First-principles data

QSGW with the vertex run on TeSe4 (Cc) finished: Eg (QSGW with vertex corrections) = 1.36 eV, Eg^dir (QSGW + vertex) = 1.47 eV; vs experiment: TeSe4 (amorphous): optical gap = 1.48 eV (film, 298 K, Tauc plot); Te0.2Se0.8 (alloy, P3121): band gap = 1.53 eV (film, transmittance and reflectance)
DD-RSH-CAM with spin-orbit coupling run on Mg2CdZnS4 (Pmn21) finished: computed excess of the smallest direct bandgap over the fundamental bandgap at the DD-RSH-CAM level = 0.00 eV
the study of doping limits (r²SCAN+rVV10, against HSE06's band edges) run on MgBe2P2 (P-3m1) finished: n-type Fermi-level limit below EC = -0.02 eV, p-type dopability limit above the valence band edge = -0.61 eV, lesser of the p-type doping limit above EV and the n-type doping limit below EC = -0.61 eV
r²SCAN run on marcasite-type RuP2 (Pnnm), (010) surface plane finished: γ_surf = 1.72 J m⁻²
r²SCAN run on Ce3FeC3 (P6_3/m) (remark: the magnetic order is undecided) finished: maximum local magnetic moment = 1.54 μB, μ0M = 0.39 T, abs(P(EF)) = 30 %, lowest energy among non-FM spin configurations, referenced to FM = 1 meV per magnetic atom
an estimate of Ce³⁺'s light (r²SCAN+U ΔSCF and a learned potential's force constants, scaled to measurement) run on Sr(N3)Cl (P21/m) finished: predicted energy of the 5d–4f luminescence of Ce³⁺ = 3.70 eV
r²SCAN run on BaCa2I6 (P-31m), (11-22) surface plane finished: γ_surf = 0.22 J m⁻²
the study of adsorption in HSE06+D4 (starting from r²SCAN's structures) run on CaNb2O4 (Pbcm), (010) surface (remark: at this coverage) finished: H adsorption energy (HSE06+D4) = 0.59 eV
r²SCAN run on Cs16IF15 (Fm-3m), (111) surface plane finished: γ_surf = 0.06 J m⁻²
r²SCAN run on Sc3GaO (Pm-3m) finished: density ρ = 4.49 g/cm³, decomposition energy (negative if stable) = -27 meV per atom, E_coh = 5.19 eV atom⁻¹, density of states at the Fermi level = 0.58 per eV per atom
r²SCAN run on ZrCuSn2 (P4/nmm) finished: density ρ = 8.11 g/cm³, decomposition energy (negative if stable) = -4 meV per atom, E_coh = 4.36 eV atom⁻¹, density of states at the Fermi level = 0.48 per eV per atom
r²SCAN+rVV10 run on C16 Zr2Ni (I4/mcm) finished: net spin moment = 0.00 μB/atom
r²SCAN run on ZrRh3Zn2 (P-3m1) finished: mean E_vac for a set of vacancies = 1.66 eV
r²SCANh run on Mg16Zn8PoSe15S8 (P1) finished: net spin moment = 0.00 μB/atom
an optimally tuned hybrid with spin-orbit coupling run on Rb2PtC2 (P-3m1) finished: computed Eg = 1.81 eV
r²SCAN (on a learned potential's structures, which DFT didn't relax again where its forces were small, with any size correction from that potential's own relaxations) run on inverse spinel Zn2SnO4 (P4_122), ion: H, by: interstitial, directions: 1 finished: hydrogen interstitial migration energy along the most favorable pathway = 0.301 eV
PBE0 run on LiSrHf7O16 (P1) (remark: the magnetic order is undecided) finished: net spin moment = 0.04 μB/atom
r²SCAN, against HSE06's band edges run on CuInSnSe4 (I-4), interstitial Al finished: distance of the deepest charge transition level from the closer band edge = 0.60 eV
r²SCAN run on titanite-type CaAlTaO5 finished: cell volume per atom = 12.6 Å^3/atom; vs experiment: CaAlTaO5 (P21/c): volume = 12.47 Å³/atom (170 K, diffraction)
r²SCAN run on MnFe5Al4 (Pmmm) finished: net spin moment = 0.00 μB/atom
r²SCAN run on Hf3BN2 (Immm), interstitial He finished: binding energy of an extra helium atom to the host lattice = -4.26 eV, volume change on inserting one He atom = 6.1 Å3, ΔM_tot of the cell on adding one He atom = 0.00 μB
a search for hops corrected in HSE06 (with a learned potential, which alone relaxed some or all structures) run on ilmenite-type MgGeO3, ion: Cu, by: interstitial, directions: 1 finished: Em (Cu_i, lowest-barrier path, HSE06) = 0.92 eV
r²SCAN run on Ir7MoN16 (P1) finished: cell volume per atom = 9.3 Å^3/atom
the study of adsorption in HSE06 (starting from r²SCAN's structures) run on chalcopyrite ZnSiAs2 (I-42d), (110) surface plane finished: Ead of H using HSE06 = -0.11 eV
HSE06 run on BaTiF6 (R-3m) finished: cell volume per atom = 14.6 Å^3/atom
the study of doping limits (r²SCAN, against HSE06's band edges) run on Rb2ZnSnS4 (I-4) finished: n-type Fermi-level limit below EC = 1.01 eV, p-type dopability limit above the valence band edge = 0.80 eV, larger of the n-type and p-type doping limits = 1.01 eV
HSE06 run on NaCaLuF6 (P3) finished: computed Eg^dir = 9.82 eV, computed energy gap including spin-orbit interaction = 9.80 eV
HSE06+D3 run on CdBe4Te5 (I-4) finished: computed Eg^dir = 3.22 eV, computed energy gap including spin-orbit interaction = 2.43 eV, density ρ = 5.61 g/cm³, decomposition energy (negative if stable) = 26 meV per atom
RPBE run on ThIr (Cmcm), (010) surface finished: energy of hydrogen adsorption with the revised Perdew–Burke–Ernzerhof (RPBE) functional = -0.25 eV, energy of sulfur adsorption with the revised Perdew–Burke–Ernzerhof (RPBE) functional = -1.40 eV, RPBE adsorption energy of H relative to that of S = 1.15 eV
r²SCAN+rVV10 run on Ni6InTe2 (I-4m2) finished: bulk modulus = 127 GPa
r²SCAN run on orthorhombic SrSnO3 (Pnma) finished: largest principal effective mass of holes = 2.34 m₀, separation ΔE between the top valence band and the next lower band at the hole band edge = 0.00 eV, closest approach in energy of the top valence band to the next lower band around the VBM = 0.00 eV, energy separation between the VBM and the opposite-spin valence band edge = 0.00 eV
r²SCAN run on G-phase Mg6Ni16Si7 finished: elastic shear modulus = 85 GPa, modulus of elasticity = 218 GPa